Simulation summary

formula & symmetry & system & method & remark & cell volume per atom [Å^3/atom] & measured \\
\hline
cubic Mn2FeSn & F-43m, no. 216 & - & DFT (LDA) & doubtful & 12 & - \\
Mg2PbS3 & P-3m1 & - & PBE0+SOC & - & 20 & - \\
tetragonal Sc2TiGeN & P4/mmm, no. 123 & - & PET-OMat-S (machine-learned potential) & - & 16 & - \\
orthorhombic LiTlCl2 & Cmcm, no. 63 & biaxial ε∥ = -3%, (010) plane & DFT-PBEsol & - & 24 & - \\
tetragonal CuAl5 & P4/mmm, no. 123 & - & EAM (force field) & - & 16 & - \\
tetragonal Ir4Ga3Ge & P4/mmm, no. 123 & - & DFT (LDA) & - & 14 & - \\
LiSrCuCl5F & P1 & - & DFT-PBEsol & - & 21 & - \\
cubic RbBaHgSb & F-43m, no. 216 & - & DFT-r2SCAN & - & 38 & - \\
shcherbinaite (V2O5) & - & biaxial ε∥ = -1.5%, (100) plane & r2SCAN+D3(BJ) & - & 12 & unstrained V2O5 (Pmmn): volume 12.91 Å³/atom (diffraction) \\
orthorhombic Zr2AgAuZn2 & Amm2, no. 38 & - & DFT-r2SCAN & - & 18 & - \\
tetragonal BaMg2Au2 & I4/mmm, no. 139 & - & DFT-r2SCAN & - & 25 & - \\
anatase TiO2 & I4_1/amd, no. 141 & - & AM05 & - & 11 & volume 12.01 Å³/atom (diffraction) \\
Ga2B4As3Sb3 & P3m1 & +2% biaxial strain in the (0001) plane & DFT-r2SCAN & - & 20 & - \\
monoclinic ZnN6 & C2, no. 5 & biaxial ε∥ = -2.4%, (001) plane & DFT-PBEsol & - & 14 & - \\
trigonal Ir4SO3Cl4 & P3m1, no. 156 & - & DFT (LDA) & doubtful: it relaxed to a cell whose proportions differ from the given one's by over 8% & 15 & - \\
orthorhombic CaYPtGa & Amm2, no. 38 & - & DFT-HSE06 & - & 24 & - \\